## tetragonal barium tungstate, (001) in-plane biaxial strain of -1%
GGA-PBEsol results
remark: without LO-TO splitting
highest zone-center phonon: 923 cm⁻¹
measured: unstrained BaWO4 (scheelite, I41/a): highest zone-centre phonon 926 cm⁻¹ (single crystal, 300 K, Raman scattering)

## Au-Sn compound Au3Sn [Pmmn]
PET-OMAD-S (machine-learned potential) results
lowest optical phonon at the zone centre (negative if imaginary): 44.20 cm⁻¹

## Hf2IrSi2 (hafnium iridium silicide) [Immm]
GGA-PBEsol results
remark: without LO-TO splitting
highest zone-center phonon: 472 cm⁻¹

## Ga2NP [P4/mmm], (001) in-plane biaxial strain of +1.2%
rev-vdW-DF2 results
density of states within about 0.2 eV of the Fermi level: 0.477 states/eV per atom
mean Fermi velocity: 5.116 10⁵ m/s
energy relative to the unstrained cell: 2.991 meV/atom
mean in-plane stress, positive in tension: 2.823 GPa

## BGa2Sb3 [Imm2]
r²SCAN results
volume: 24.9 Å³ per atom

## Ga5BP6 [Pmm2]
GGA-PBEsol results
calculated smallest direct gap: 0.827 eV

## chalcopyrite cadmium silicon arsenide
DFT-LDA results
volume: 23.0 Å³ per atom

## vanadium pentasulfide [P2_1/m], (001) in-plane biaxial strain of -0.5%
r2SCAN+D3(BJ) results
longest distance from V to its first shell of neighbours: 2.613 Å
strain normal to the (001) plane: 0.561 %

## PbF4 [I41/amd]
r²SCAN results
lowest optical phonon at the zone centre (negative if imaginary): 78.97 cm⁻¹
mean electronic relative permittivity: 3.052
long-wavelength refractive index (mean over directions): 1.747

## NaRuF6 (sodium ruthenium fluoride) [R-3]
r²SCAN results
remark: doubtful
volume: 14.6 Å³ per atom

## Hf3VN (hafnium vanadium nitride) [Pm-3m], fixed Hf3TiN cell
r²SCAN results
spin polarisation near the Fermi level: -22.23 %

## CoVO3 [R-3]
r²SCAN results
formation energy: -2.02 eV per atom

## Ag2BGaSe4 [I-4]
r²SCAN results
elastic constant C44: 9.96 GPa
Poisson's ratio (Hill average): 0.397
longitudinal speed of sound in a polycrystal: 3.865 km/s
transverse speed of sound in a polycrystal: 1.599 km/s
elastic Debye temperature: 192.3 K

## Y2FeZnC [P4/mmm], +3.6% uniaxial strain along [110]
vdW-DF3-opt1 results
density of states within about 0.2 eV of the Fermi level: 0.435 states/eV per atom
energy relative to the unstrained cell: 7.124 meV/atom
uniaxial stress, positive in tension: 3.870 GPa

## GeSe3Sn2 [P3m1], +1.6% (11-20) biaxial strain, out-of-plane dimension fixed
GGA-PBEsol results
lowest optical phonon at the zone centre (negative if imaginary): 18.57 cm⁻¹

## Zr-Pd-Ga compound ZrPd5Ga [P4/mmm]
SevenNet-0 (machine-learned potential) results
shear modulus (Hill average): 38.57 GPa
Young's modulus (Hill average): 106.7 GPa
elastic constant C11: 190.6 GPa
elastic constant C12: 136.8 GPa
elastic constant C13: 131.6 GPa
elastic constant C33: 188.9 GPa